First-principles data

Crystal, Symmetry, System, Theory, Remark, Mean atomic volume [A^3/atom], experiment
In6SbAs5, P3m1, -, r²SCAN, -, 30, -
TiGeO4, Cmmm, +2% biaxial strain in the (100) plane, PW91, -, 11, -
Hf3V2Se10, No. 164, -, PBE+D3(BJ), -, 22, -
PbPd2O3, Cmmm, at 8 GPa, GGA-PBEsol, -, 13, -
zinc-blende indium(III) nitride, -, +3% biaxial strain in the (111) plane, GFN1-xTB (tight binding), -, 18, unstrained InN (P63mc): volume = 15.39 Å³/atom (diffraction)
NbSn3S8, No. 6, -, DFT-LDA, -, 21, -
Cu3F2Br4, I4/mmm, -, GGA-PBE, -, 23, -
CuAu-I-type PtMn, -, -, MACE-MPA-0 (machine-learned potential), doubtful: it relaxed to a cell whose proportions differ from the given one's by over 8%, 15, volume = 14.66 Å³/atom (diffraction)